Calculated properties

## K$_3$Ag$_3$P$_2$ (#166)
r²SCAN+rVV10 results
volume: 25.7 Å³ per atom

## Ta$_3$H$_2$S$_6$ (#63)
optB86b-vdW results
volume: 16.3 Å³ per atom

## MgTiPt$_2$ (#225)
GGA-PBEsol results
volume: 15.4 Å³ per atom

## MnTe (#216)
r²SCAN+rVV10 results
volume: 30.9 Å³ per atom
experiment: MnTe (P63/mmc): volume = 25.25 Å³/atom (diffraction)

## Nb2CS (R3m)
r²SCAN results
volume: 13.6 Å³ per atom

## TmTl9 (Cmmm)
r²SCAN results
volume: 28.6 Å³ per atom

## Mg$_2$PtIn$_2$ (#123)
r²SCAN results
volume: 20.4 Å³ per atom

## Pt2InSb (P-6m2)
r²SCAN results
volume: 20.4 Å³ per atom

## La2NSeF (Cmme)
r²SCAN results
volume: 21.5 Å³ per atom

## LiZnGa$_2$ (#123)
DFT-LDA results
volume: 14.4 Å³ per atom

## LuSi (#63)
DFT-LDA results
volume: 18.8 Å³ per atom

## YRhGe (Pnma)
DFT-LDA results
volume: 17.8 Å³ per atom

## Zr3Ti2Sn3 (P63/mcm)
GGA-PBEsol results
volume: 20.4 Å³ per atom

## CaRhZnH (#187)
GGA-PBEsol results
volume: 15.0 Å³ per atom

## Li$_3$TiS$_3$Br (#38)
r²SCAN+rVV10 results
volume: 17.1 Å³ per atom

## LiAg(CO$_3$)$_2$ (#2)
r²SCAN+D4 results
volume: 10.1 Å³ per atom

## CaYSn$_6$ (#225)
r²SCAN results
volume: 26.2 Å³ per atom

## MoI2F6 (Fmm2)
optB86b-vdW results
volume: 20.9 Å³ per atom

## cesium zinc borate fluoride (R32, No. 155)
r²SCAN results
volume: 17.5 Å³ per atom

## LiSrBi (#187)
HSE results
volume: 30.3 Å³ per atom

## AgZnInSe$_3$ (#8)
r²SCAN+rVV10 results
volume: 25.8 Å³ per atom

## Li3CuS2 (Ibam)
r²SCAN+D4 results
volume: 15.8 Å³ per atom

## B2 TiOs
r²SCAN results
volume: 14.6 Å³ per atom
experiment: volume = 14.47 Å³/atom (diffraction)

## Ti2MoH2 (I4/mmm)
r²SCAN results
volume: 10.6 Å³ per atom

## KLi$_2$P (#59)
r²SCAN results
volume: 21.7 Å³ per atom

## BaBi$_3$ (#221)
r²SCAN results
volume: 34.1 Å³ per atom

## Sc$_2$(CN$_2$)$_3$ (#12)
r²SCAN+rVV10 results
volume: 12.8 Å³ per atom

## BaLaOs$_2$N$_4$ (#123)
GGA-PBEsol results
volume: 14.9 Å³ per atom

## RbVNF$_3$ (#99)
r²SCAN results
volume: 16.4 Å³ per atom

## Li$_2$PdCl$_6$ (#162)
r²SCAN+rVV10 results
volume: 19.6 Å³ per atom

## NiWO$_4$ (#13)
r²SCAN+rVV10 results
volume: 10.5 Å³ per atom
experiment: volume = 10.65 Å³/atom (diffraction)

## SrPbF$_6$ (#148)
GGA-PBEsol results
volume: 13.6 Å³ per atom
experiment: SrPbF6 (P42/mmc): volume = 15.20 Å³/atom (diffraction)